DFT results

compound; space group; theory; result; experiment
Na(O2)2; C2/m; hybrid DFT (HSE06); "theoretical smallest direct gap 1.49 eV; density 2.07 g/cm3"; -
FeVMoO7; Cc; r²SCAN+U; theoretical smallest direct gap 2.68 eV; -
RbPaS3; Pm-3m; hybrid DFT (HSE06); "theoretical smallest direct gap 2.13 eV; density 4.78 g/cm3"; -
CsCrOF2; Cmcm; r²SCAN+rVV10; theoretical smallest direct gap 1.95 eV; -
lithium amide; Fddd; hybrid DFT (HSE06); "theoretical smallest direct gap 4.74 eV; density 1.18 g/cm3; energy relative to the most stable decomposition products -79 meV/atom"; LiNH2 (I-4): density = 1.18 g/cm³ (298 K)
NaCr4O2N3; R-3m; DFT (r2SCAN); theoretical smallest direct gap 1.46 eV; -
LiLa2MnO6; P-1; DFT (r2SCAN); theoretical smallest direct gap 0.11 eV; -
SiAsH; R-3; hybrid DFT (HSE06); theoretical smallest direct gap 3.07 eV; -
EuAlF5; C2/c; DFT (r2SCAN); theoretical smallest direct gap 0.91 eV; -
TlMgIBr2; Pnma; hybrid DFT (HSE06); theoretical smallest direct gap 4.11 eV; -
BaMg2Sb2; I4/mmm; hybrid DFT (HSE06); theoretical smallest direct gap 1.26 eV; -
LiOH·4H2O; P1; r²SCAN+D4; theoretical smallest direct gap 5.35 eV; -
BaFeF6; C2/m; r²SCAN+U; theoretical smallest direct gap 0.69 eV; -
In3Sb2As; I-4m2; hybrid DFT (HSE06); theoretical smallest direct gap 0.20 eV; -
K3NBr6; C2/m; hybrid DFT (HSE06); theoretical smallest direct gap 3.00 eV; -
Tl3SbTe4; I-43m; hybrid DFT (HSE06); theoretical smallest direct gap 0.39 eV; -
Mg2IrH7; R-3m; DFT (r2SCAN); theoretical smallest direct gap 4.56 eV; -
Cs3Sb3O8; P-3m1; DFT (r2SCAN); theoretical smallest direct gap 2.25 eV; -
MgAl2SnP4; I-4; r²SCANh; "theoretical smallest direct gap 2.33 eV; density 2.97 g/cm3; energy relative to the most stable decomposition products 13 meV/atom"; -
K2NiPdF6; Fm-3m; r²SCAN+U; theoretical smallest direct gap 2.36 eV; -
lithium hexahydridoplatinate(IV); Fm-3m; hybrid DFT (HSE06); theoretical smallest direct gap 5.64 eV; -
melilite-type Sr2ZnGe2OS6; -; r²SCANh; "theoretical smallest direct gap 3.65 eV; density 3.57 g/cm3; energy relative to the most stable decomposition products -39 meV/atom"; band gap = 3.73 eV (tetragonal), density = 3.61 g/cm³ (tetragonal, experimental density)
Cs2Te3; Cmc21; hybrid DFT (HSE06); theoretical smallest direct gap 1.27 eV; -
RbV3O6; P-1; r²SCAN+U; theoretical smallest direct gap 0.54 eV; -
CsBa2ZrS4F; I4/mcm; DFT (r2SCAN); theoretical smallest direct gap 2.67 eV; -
Hg3Cl2; Pa-3; hybrid DFT (HSE06); theoretical smallest direct gap 3.21 eV; -
Tl2GeS3; P-1; hybrid DFT (HSE06); theoretical smallest direct gap 2.43 eV; -
K2CrO3; C2/c; r²SCAN+U; theoretical smallest direct gap 1.86 eV; -
LiNO2; Imm2; hybrid DFT (HSE06); "theoretical smallest direct gap 4.36 eV; density 2.12 g/cm3; energy relative to the most stable decomposition products 133 meV/atom"; -
InSnI3; Cmcm; hybrid DFT (HSE06); theoretical smallest direct gap 2.29 eV; -
NaCuZrS3; Cmcm; hybrid DFT (HSE06); "theoretical smallest direct gap 1.50 eV; density 3.85 g/cm3; energy relative to the most stable decomposition products -12 meV/atom"; band gap = 1.4 eV (powder, diffuse reflectance)
V4SeS7; P63mc; hybrid DFT (HSE06); theoretical smallest direct gap 0.98 eV; -